Calculated properties

Crystal	Space group	Case	Method	Result	experiment
ordered Ga0.75Al0.25N	Pm, no. 6	-0.75% biaxial strain in the (001) plane	GW (G0W0 from PBE)	calculated minimum direct band gap 3.748 eV	Ga0.75Al0.25N (alloy, P63mc): band gap = 3.95 eV (film, 106 nm, 300 K, spectroscopic ellipsometry)
Cr3Ge	Pm-3n, no. 223	+2% biaxial strain in the (001) plane, other dimensions held	PBE	N(E) within ~0.2 eV of EF 0.828 states/eV per atom; strain energy Es 14.61 meV per atom; average in-plane normal stress (+ tensile, − compressive) 10.08 GPa	-
Pt3Ni3Al2	Pmmm	+1.6% biaxial strain in the (001) plane	EAM (force field)	volume 13.5 Å³/atom	-
GeZrO4	P21/m	-1% uniaxial strain along [010]	HSE06@PBE	calculated minimum direct band gap 5.747 eV	-